As measured, SbNS2F6 (C2/m) has a = 9.74, b = 6.644, c = 5.334 Å (single crystal, 183.2 K, single-crystal X-ray diffraction, on the paper's own axes). r2SCAN+D3(BJ) predicts that SbNS2F6 (C2/m) (at 2 GPa) has a lattice constant a of 9.389 Å, a lattice constant b of 6.158 Å, a lattice constant c of 5.170 Å, a density of 3.487 g/cm³, a mean distance to the nearest neighbour of 1.770 Å and a shortest distance from F to its first shell of neighbours of 1.890 Å.
PET-MAD-S 1.6 (machine-learned potential) predicts that rhombohedral ordered Hg0.6Zn0.4S (R3m) has a lowest optical phonon at the zone centre (negative if imaginary) of 19.23 cm⁻¹, a mean lattice thermal conductivity at 300 K of 0.777 W/(m K), a lattice thermal conductivity across the c axis at 300 K of 0.918 W/(m K), a lattice thermal conductivity along the c axis at 300 K of 0.495 W/(m K) and a mean lattice thermal conductivity at 300 K with a single isotope of each element of 0.785 W/(m K).
r²SCAN predicts that tetragonal BaMgAu2Sn (I-4m2) has a density of states within about 0.2 eV of the Fermi level of 0.474 states/eV per atom.
r²SCAN gives tetragonal CdZr2Al (P4/mmm) a formation energy of -0.3 eV/atom.
PET-OMAD-S (machine-learned potential) predicts that rhombohedral CuCNSe (R3m) has a formation energy of 0.3 eV/atom.
optB86b-vdW predicts that hexagonal Li3Zn (P-6m2) has a formation energy of 0.0 eV/atom.
vdW-DF2 gives rhombohedral TlScF6 (R-3) (+2.4% uniaxial strain along [0001]) a calculated smallest direct gap of 3.088 eV.
PBEsol predicts that cubic ordered Na0.5K0.5In0.5Ga0.5F3 (F-43m) (+3% shear strain between [001] and [110]) has a lowest optical phonon at the zone centre (negative if imaginary) of -30.35 cm⁻¹.
SCAN gives cubic LiHfRhSn (F-43m) an electron effective mass of 2.20 m_e.
r2SCAN+rVV10 predicts that monoclinic ordered Cd0.5Zn0.5AlInO4 (Cm) has a volume of 12 Å³/atom.
HSE06 gives orthorhombic Fr2CuAgO4 (Amm2) a lattice constant a of 5.703 Å, a lattice constant b of 5.497 Å, a lattice constant c of 12.50 Å, a density of 5.776 g/cm³, a mean distance to the nearest neighbour of 2.142 Å and a mean distance from O to its 2 nearest neighbours of 1.901 Å.
r²SCAN gives trigonal AlBN2 (P3m1) (at 10 GPa) a volume of 8 Å³/atom.